First-principles data

[DD-r2SCANH] HgCl₃ (C2): theoretical band gap = 5.02 eV
[mTASK] SiGeO4 (P1): theoretical band gap = 6.93 eV
[DFT (LDA)] Li₄CuNBrCl (Imm2), (010) biaxial strain, ε = -0.5%: theoretical band gap = 1.07 eV
[mBJ] Cd5S4Se (Cm), +4.5% uniaxial strain along [010]: theoretical band gap = 2.31 eV
[HISS] AgMnO₂ (C2/m), +2% biaxial (100) strain at constant perpendicular cell length (remark: not the ground state): theoretical band gap = 2.69 eV [experiment: unstrained AgMnO2 (C2/m): band gap 1.43 eV (powder, indirect optical transition)]
[DFT-HSE06] Ca₂AuB (R3m): theoretical band gap = 0.00 eV
[LDA (VWN)] Pd₅Ge (C2/m), in the unit cell of Cu₅Ge: theoretical band gap = 0.00 eV
[DFT-HSE06] NiCu₄ (I4/m), (001) biaxial strain, ε = -1.2%: theoretical band gap = 0.00 eV [experiment: unstrained Cu0.8Ni0.2 (alloy): band gap 0 eV (metallic, no gap)]
[GW (G₀W₀@PBEsol)] Al₃InO₄ (Amm2): theoretical band gap = 3.47 eV
[optB86b-vdW] IrPdSi₂ (Pmc2₁): theoretical band gap = 0.00 eV
[r2SCAN+rVV10] TiTaCr₄ (F4̄3m), (110) biaxial strain, ε = +1%: theoretical band gap = 0.00 eV
[GW (G₀W₀@PBE)] Pb₄CdSe₅ (R3̄m): theoretical band gap = 0.60 eV
[DFT-HSE06] In₃Ga₅P₂As₆ (R3m), +2.4% shear, axes [11̄00] and [0001]: theoretical band gap = 0.64 eV
[DFT-HSE06] Rb₂TaSI₅ (I4mm), in the unit cell of Rb₂TaSBr₅: theoretical band gap = 1.40 eV
[TPSS] NaIrS₂ (P3̄m1): theoretical band gap = 1.27 eV
[GAM] A15 V₃Sn: theoretical band gap = 0.00 eV [experiment: band gap 0 eV (A15, a metal, no gap)]
[PBE0-1/3] NaSrP (R-3m): theoretical band gap = 2.66 eV
[HISS] BaCaS₂ (P6₃/mmc): theoretical band gap = 3.39 eV
[DFT-HSE06] CdSn3Se4 (P4/mmm), +4.5% shear strain between [100] and [001]: theoretical band gap = 0.00 eV
[DFT-HSE06] A-type yttrium oxide (P3̄m1), at p = 8 GPa: theoretical band gap = 5.86 eV [experiment: Y2O3 (Ia-3) at ambient pressure: band gap 5.6 eV (approximate value)]
[DFT-HSE06] pyrochlore lutetium titanate, at p = 1.5 GPa: theoretical band gap = 4.32 eV
[DD-RSH-CAM] Sr2TeCl2 (P-3m1): theoretical band gap = 4.78 eV
[MN15] InGaAl₂N₄ (P4̄2m), (110) biaxial strain, ε = +2.4%: theoretical band gap = 4.42 eV
[DFT-r2SCAN] Rb₂AuI (P4/mmm), in the unit cell of Rb₂AuBr: theoretical band gap = 1.79 eV
[DSH] Pb₄Cd₂Se₅Te (P3̄m1), +1.5% biaxial (0001) strain at constant perpendicular cell length: theoretical band gap = 0.79 eV
[DFT-HSE06] Rb₃SO₄F (P4̄3m): theoretical band gap = 6.36 eV
[DFT-HSE06] Ti₃CuN₂ (P6₃/mmc), in the unit cell of Ti₃ZnN₂: theoretical band gap = 0.00 eV
[DFT-HSE06] MnP-type nickel monosilicide (Pnma), uniaxially strained by +1% along [100]: theoretical band gap = 0.00 eV [experiment: unstrained NiSi (Pnma): band gap 0 eV (a metal, no gap)]
[MS0] HfAlC₂ (P4/mmm), under uniaxial strain of +2.4% in the [001] direction, other dimensions fixed: theoretical band gap = 0.00 eV
[DFT-HSE06] Nb₂VAlN₂ (Imm2): theoretical band gap = 0.00 eV
[DFT-HSE06] Sr5CaO6 (C2/m): theoretical band gap = 4.84 eV
[DFT-HSE06] MgInBr₃ (Pm3̄m): theoretical band gap = 3.86 eV